Computed values

AM05 gives Ti3NbAl4 (Pm) (remark: doubtful: it includes the strain energy of another functional's geometry) a mixing enthalpy with respect to Pnma TiAl and Pnma NbAl of -4.740 meV atom⁻¹. WC predicts that Cd2GeSiSb4 (I-4) has a theoretical band gap of 0.0 eV. PET-MAD-S 1.6 (machine-learned potential) gives RbLaSTe (R3m) (remark: without LO-TO splitting) a highest phonon wavenumber at q = 0 (without LO–TO splitting) of 211 1/cm. PET-OMat-S+D3(BJ) (machine-learned potential) predicts that AgMn2GaSe4 (I-42m) (on the lattice of AgCd2GaSe4) (remark: without LO-TO splitting) has a highest phonon wavenumber at q = 0 (without LO–TO splitting) of 213 1/cm. MACE-MPA-0 (machine-learned potential) predicts that Cu2InGaTe4 (I-4) ((110)-plane biaxial strain: +2.25%) has an elastic strain energy of 7.916 meV atom⁻¹ and a mean in-plane normal stress in the tension-positive convention of 1.851 GPa. AM05 gives Ni2As (Fm-3m) a formation energy of -0.2 eV atom⁻¹. DFT-PBEsol gives TiMo3B4 (Pmm2) an intrinsic resistivity at 300 K of 17 micro-ohm cm. DFT (r2SCAN) gives orthorhombic BaSi2 ((010)-plane biaxial strain: +1.6%) (remark: without LO-TO splitting) a highest phonon wavenumber at q = 0 (without LO–TO splitting) of 502 1/cm. Experiment gives BaSi2 (orthorhombic, Pnma) a highest zone-centre phonon of 486 cm⁻¹ (film, Raman microscopy).